## double perovskite cesium sodium iron chloride [Fm-3m]
PBE+U results
volume per atom: 29.3 Å³ per atom
lab value: volume = 27.64 Å³/atom (300 K, diffraction)

## orthorhombic BaSn$_2$S$_5$ [Pccn]
r2SCAN0 results
heat of formation: -1.05 eV/atom

## Ba2B6O9(OH)4 [P21], on the r2SCAN structure
r2SCANh results
computed direct gap E$_g$^dir: 6.96 eV

## D022 vanadium trialuminide [I4/mmm]
revPBE results
V spin moment: 0.00 Bohr magnetons

## vacancy-ordered double perovskite cesium tin(IV) iodide
HSEsol results
top Γ-point phonon frequency ν$_{max}$ with the long-range dipole-dipole (LO-TO) correction: 184 cm⁻¹

## dhcp lanthanum [P6$_3$/mmc]
B3LYP results
volume per atom: 40.6 Å³ per atom
lab value: volume = 37.42 Å³/atom (diffraction)

## hexagonal barium manganite [P6$_3$mc]
r2SCAN results
Mn spin moment: 2.39 Bohr magnetons
lab value: BaMnO3 (hexagonal, P63/mmc): ordered moment = 3 μB (for Mn, 1.8 K)

## marshite (copper(I) iodide)
HSE06+D3 results
heat of formation: -0.27 eV/atom
lab value: formation enthalpy = -67.8 kJ/mol (298.15 K)

## rutile zinc fluoride
r2SCAN+rVV10 results
static dielectric constant ε$_0$: 7.5

## CuSiO$_3$·H$_2$O dioptase
revPBE results
remark: in its own antiferromagnetic order
net spin moment: 0.00 μB per atom

## spinel CdCr2Se4 [Fd-3m]
optB86b-vdW results
longitudinal sound speed: 4.28 km/s
transverse speed of sound: 2.06 km/s
θ$_D$: 242 K
lab value: Debye temperature = 237 K (polycrystal, calorimetric, low-temperature heat capacity)

## Mn5Si3-type Zr$_5$Si$_3$
OFR2 results
volume per atom: 19.1 Å³ per atom
lab value: volume = 18.71 Å³/atom (diffraction)

## HgF2 [Fm-3m]
PBE0 results
computed band gap: 3.63 eV

## tetragonal lithium tetraborate [I4$_1$cd]
vdW-DF2 results
heat of formation: -2.63 eV/atom
lab value: formation enthalpy = -3374.4 kJ/mol (tetragonal, 298 K)

## Na6Si3OS8 [P21/c]
PBE0 results
computed band gap: 5.26 eV
lab value: Na6Si3OS8 (monoclinic): band gap = 3.57 eV

## antifluorite sodium selenide
vdW-DF3-opt2 results
unit cell dimension a: 6.778 angstrom
lab value: a = 6.809 Å (antifluorite)